Experiment gives SrTiO3 (Pm-3m) a volume of 11.91 Å³/atom (diffraction). r²SCAN gives SrTiO₃ (strontium titanium oxide) (P4mm) a volume of 12 Å³/atom.